Y2CoRhO6 [#14]
functional: HSE06
optical dielectric constant: 5.87
refractive index: 2.42
refractive index anisotropy (Δn): 0.076
reflectance R (hν < E_g): 0.173
high-frequency polarizability α_∞: 16.0 Å³ per formula unit

high-temperature clinoenstatite (magnesium metasilicate) [#15]
functional: r²SCAN
optical dielectric constant: 2.68
ionic contribution to the dielectric constant: 3.83
refractive index: 1.64
refractive index anisotropy (Δn): 0.009
reflectance R (hν < E_g): 0.058
high-frequency polarizability α_∞: 4.61 Å³ per formula unit
observed: MgSiO3 (Pbca): electronic permittivity 2.69 (along b, 60 K, polarised infrared reflectance); MgSiO3 (clinoenstatite): refractive index 1.66 (at 589 nm, single value); MgSiO3 (enstatite, Pbca): size of the birefringence 0.009 (single crystal, at 589 nm, natural gem mineral)

SeS [P1]
functional: HSE06
optical dielectric constant: 6.52
refractive index: 2.55
refractive index anisotropy (Δn): 0.821
reflectance R (hν < E_g): 0.191
high-frequency polarizability α_∞: 7.96 Å³ per formula unit

barium tungstate [#14]
functional: r²SCAN
optical dielectric constant: 3.98
ionic contribution to the dielectric constant: 12.4
refractive index: 1.99
refractive index anisotropy (Δn): 0.090
reflectance R (hν < E_g): 0.110
high-frequency polarizability α_∞: 10.6 Å³ per formula unit
observed: BaWO4 (I41/a): refractive index 1.84